DFT-LDA gives stannite Cu2HgSiTe4 in I-42m a theoretical electronic band gap of 0.1 eV. HSE06 hybrid DFT predicts that La2Cr2O3Te2 in I4/mmm, No. 139 (remark: not the ground state) has an average volume per atom of 20 A^3/atom. DFT (PBEsol) predicts that Tc2As3P5 in P1 has a Hill shear modulus of 93.46 GPa, a Hill Young's modulus EH of 229.7 GPa, a Poisson's ratio from the Hill-averaged bulk and shear moduli of 0.229, a longitudinal sound speed in the polycrystalline material of 6.850 km/s, a S-wave velocity of the polycrystalline material of 4.061 km/s and a θD^el of 522.2 K. DFT-LDA predicts that scandium dioxide in P-1, No. 2 has a density of states N(E) averaged over approximately EF ± 0.2 eV of 0.318 states/eV per atom. r2SCAN meta-GGA predicts that ZnAl2Se4 in I-42m (+1% biaxial strain in the (110) plane) has a theoretical direct band gap of 2.552 eV. Experimentally, unstrained ZnAl2Se4 (I-4) has a band gap of 3.52 eV (13 K, optical energy gap). r2SCAN meta-GGA gives intermetallic LuIr4Au in F-43m, No. 216 a density of states N(E) averaged over approximately EF ± 0.2 eV of 1.020 states/eV per atom. MACE-MPA-0 (machine-learned potential) predicts that Ni3SnN in Pm-3m (-3% biaxial strain in the (111) plane) has a lowest zone-center optical phonon frequency (negative if imaginary) of -53.82 cm⁻¹. MS0 predicts that intermetallic HfTi2Fe in Immm, No. 71 has a formation energy from the elements of -0.2 eV per atom.